Crystal & Symmetry & System & Method & Remark & Result & measured \\
\hline
Zr4S2TeSe5 & P1, No. 1 & - & rVV10 & doubtful: it relaxed to a cell whose proportions differ from the given one's by over 8% & shear modulus (Hill average) 21.02 GPa; Young's modulus (Hill average) 52.06 GPa; highest zone-centre vibration of the computed cell 282.1 cm⁻¹; energy of mixing from Zr2SSe3 and Zr2STe3 in the Cm structure 5.276 meV/atom; Poisson's ratio (Hill average) 0.238 & - \\
CaMg5Bi4 & P-3m1 & - & LDA & - & volume 27.5 Å³ per atom & - \\
PdAuIn intermetallic & Imma, No. 74 & - & HSE & - & calculated band gap 0.00 eV & - \\
CoCu5 & Cmmm & - & PBEsol+SOC & - & calculated band gap 0.00 eV & - \\
MgZnPt2O6 (magnesium zinc platinum oxide) & R3, No. 146 & - & r2SCAN+D3(BJ) & - & formation energy -1.30 eV per atom & - \\
TaV3Mo4 intermetallic & Pmmm, No. 47 & - & HSE & - & density of states within about 0.2 eV of the Fermi level 0.605 states/eV per atom & - \\
Ni4GaGe3 (nickel gallium germanide) & Im-3m, No. 229 & - & mBEEF & - & formation energy -0.21 eV per atom & - \\
Al2PAs & Pmc21, No. 26 & 2 GPa & r²SCAN & without LO-TO splitting & highest zone-center phonon frequency 440 cm⁻¹ & - \\
Zn2RhCu intermetallic & P4mm, No. 99 & - & r²SCAN & - & density 9.439 g/cm³; mean distance to the nearest neighbour 2.520 Å; lattice constant a 3.067 Å; lattice constant c 5.559 Å; mean distance from the Zn site to its 12 nearest neighbours 2.696 Å & - \\
LuZr3In2 intermetallic & P-3m1, No. 164 & with the lattice vectors of HfZr3In2 & LDA & - & density of states within about 0.2 eV of the Fermi level 0.935 states/eV per atom & - \\
BN & P-6m2, No. 187 & - & LDA & - & volume 8.6 Å³ per atom & BN (F-43m): volume 5.91 Å³/atom (diffraction) \\
Sr2LuFeO6 (strontium lutetium iron oxide) & Fm-3m, No. 225 & - & LAK & not the ground state & formation energy -2.77 eV per atom & - \\